Computed values

Ba2Rh3Bi5 (space group Ibam); r2SCAN+rVV10; nearest-neighbour bond length d(Rh–Bi): 2.69 angstrom; nearest-neighbour bond length d(Ba–Bi): 3.36 angstrom
Hf2Pt4Zn3 (space group C2/m); DFT (r2SCAN); small-sphere absorption in water over the 400–700 nm range: 14 μm²/μm³; small-sphere absorption in water over the 700–1350 nm range: 4.3 μm²/μm³
Ba2SeS (space group Pmmn); r2SCAN+rVV10; average Bader charge of Ba: 1.45 e; average Bader charge of Se: -1.43 e; average Bader charge of S: -1.47 e
C14H10N2O4PtS4 (space group P-1); r2SCAN+rVV10; effective mass of holes at 11° to the a-axis: 3.0 m_0; hole band mass in a direction inclined at 10° to [001]: 9.8 m_0
CaPt2Si3 (space group C2/m); DFT (r2SCAN); plasma energy: 3.58 eV; root-mean-square Fermi velocity: 6.29 ×10⁵ m/s; ρ_0λ product: 25.8 ×10⁻¹⁶ Ω m²; minimum plasma frequency: 1.60 eV; largest principal plasma frequency: 5.45 eV; resistivity–mean free path product along the best axis: 11.9 ×10⁻¹⁶ Ω m²
CaNi4C (space group P6/mmm); DFT (r2SCAN); plasma energy: 2.38 eV; root-mean-square Fermi velocity: 2.10 ×10⁵ m/s; ρ_0λ product: 21.7 ×10⁻¹⁶ Ω m²; minimum plasma frequency: 2.16 eV; largest principal plasma frequency: 2.77 eV; resistivity–mean free path product along the best axis: 14.9 ×10⁻¹⁶ Ω m²
Ba6Co25S27 (space group P-1); DFT (r2SCAN); atomic volume: 18.2 Å³/atom [measured: Ba6Co25S27 (Pm-3m): volume = 17.41 Å³/atom (diffraction)]
TiP2S6 (space group P42/m); DFT (r2SCAN); electron DOS effective mass: 1.9 m_0; conduction-band effective DOS at 300 K: 6.7e+19 cm⁻³; energy of the next conduction band above the lowest one: 0.11 eV; m_h: 0.78 m_0; m*_DOS,h: 3.1 m_0; 300 K effective density of valence-band states N_V: 1.4e+20 cm⁻³
weberite Na2NiFeF7; r2SCAN+U; volume magnetization μ_0M: 0.25 T [measured: saturation moment per atom = 0.136 μB (weberite type)]
Na3RaAs2 (space group Immm); r2SCAN+rVV10; valence-band separation E_v1 − E_v2: 0.00 eV
MgNiRh4In2 (space group P4/mmm); DFT (r2SCAN); mean Bader basin volume V_Bader of Mg: 5.2 Å³; mean Bader basin volume V_Bader of Ni: 11.5 Å³; mean Bader basin volume V_Bader of Rh: 18.6 Å³; mean Bader basin volume V_Bader of In: 14.7 Å³
NiRh2Ir (space group I4/mmm); DFT (r2SCAN); interband contribution to ε_2 at 3 eV: 16; interband contribution to ε_2 at 5 eV: 5.0
Y6CoCu5 (space group Immm); DFT (r2SCAN); atomic volume: 20.6 Å³/atom
Rb4CdBr6 (space group R-3c); r2SCAN+rVV10; atomic volume: 35.5 Å³/atom [measured: volume = 36.26 Å³/atom (diffraction)]
La5Pt2 (space group C2/c); DFT (r2SCAN); net spin moment with SOC: 0.54 μB per formula unit
CaCrP4O12 (space group C2/c); r2SCAN+U; local magnetic moment on Cr: 3.13 μB